Computed values

With DFT-PBEsol, we obtain for Y3LaSi4 (Amm2) a formation enthalpy of -0.8 eV atom⁻¹. With DFT-HSE06, we obtain for NiThSi (I4_1md) (remark: doubtful: it includes the strain energy of another functional's geometry) a formation enthalpy of -0.9 eV atom⁻¹. With PET-OMat-S (machine-learned potential), we obtain for NiRhV3Ta3 (R3) a formation enthalpy of -0.2 eV atom⁻¹. With WC, we obtain for Zn2SrBaO4 (Amm2) a formation enthalpy of -2.3 eV atom⁻¹. Calculations on Cs2H2SSe (P-1) with r2SCAN+D3(BJ) (remark: doubtful: it includes the strain energy of another functional's geometry) yield a formation enthalpy of -0.9 eV atom⁻¹. With MS0, we obtain for MnReFe4Al6 (C2/m) (remark: doubtful: it includes the strain energy of another functional's geometry) a formation enthalpy of -0.3 eV atom⁻¹. Calculations on wurtz-stannite Ag2HgGeS4 (Pmn21) with DFT-r2SCAN yield a formation enthalpy of -0.3 eV atom⁻¹. With PET-OMat-S (machine-learned potential), we obtain for AuPd5 (Cmmm) a formation enthalpy of 0.0 eV atom⁻¹. As measured, AuAg3Se2 (I4132) has a formation enthalpy of -77 kJ/mol, or -0.133 eV per atom (at 298 K, by galvanic cell measurements). Calculations on AuAg3Se2 (R32) with DFT-PBEsol yield a formation enthalpy of 0.0 eV atom⁻¹. With DFT-r2SCAN, we obtain for SrBa2S3 (P-3m1) a formation enthalpy of -2.4 eV atom⁻¹. With mBEEF, we obtain for BeK2Rb2As2 (R-3m) (remark: doubtful: it includes the strain energy of another functional's geometry) a formation enthalpy of -0.5 eV atom⁻¹. With SevenNet-l3i5 (machine-learned potential), we obtain for Pt4Ir3CoSi4 (I-42m) a formation enthalpy of -0.5 eV atom⁻¹. With BEEF-vdW, we obtain for SnAu2Ba2 (Immm) (remark: doubtful: it includes the strain energy of another functional's geometry) a formation enthalpy of -0.7 eV atom⁻¹. Calculations on V2La3N6 (I4/mmm) with PET-MAD-S 1.6 (machine-learned potential) yield a formation enthalpy of -1.6 eV atom⁻¹. Experimentally, Al3Zr2 (orthorhombic Al3Zr2 type (oF40), Fdd2) has a formation enthalpy of -298 kJ/mol (298 K, solution calorimetry in liquid Al). With PET-OMAD-S (machine-learned potential), we obtain for Al3Zr2 (P4/m) a formation enthalpy of -0.5 eV atom⁻¹. Calculations on In3Ga2Te5 (C2/m) with r2SCAN+SOC (remark: doubtful: it includes the strain energy of another functional's geometry) yield a formation enthalpy of -0.3 eV atom⁻¹. With OFR2, we obtain for HgRh2IrLa2 (C2/m) (remark: doubtful: it includes the strain energy of another functional's geometry) a formation enthalpy of -0.6 eV atom⁻¹. With PET-MAD-S 1.6 (machine-learned potential), we obtain for Ag3CdHg2P3S12 (C2) a formation enthalpy of -0.4 eV atom⁻¹. Calculations on a 2D form of Sn2NbS4Se2 (C2/m) (1L) with r2SCAN+D3(BJ) yield a formation enthalpy of -0.6 eV atom⁻¹. Calculations on Mo6Nb2CN7 (P3m1) with DFT-PBEsol yield a formation enthalpy of -0.7 eV atom⁻¹. Calculations on RuRb2Cl4Br2 (I4/mmm) with MACE-MPA-0 (machine-learned potential) yield a formation enthalpy of -1.3 eV atom⁻¹. Calculations on TlGeVCl6 (P312) with N12 (remark: doubtful: it includes the strain energy of another functional's geometry) yield a formation enthalpy of -1.0 eV atom⁻¹. With r2SCAN+D3(BJ)-ATM, we obtain for La2Y2Ge2O (I4/mmm) a formation enthalpy of -1.6 eV atom⁻¹. With r2SCAN+D3(BJ), we obtain for Al3Pd7 (C2/m) (remark: doubtful: it includes the strain energy of another functional's geometry) a formation enthalpy of -0.8 eV atom⁻¹.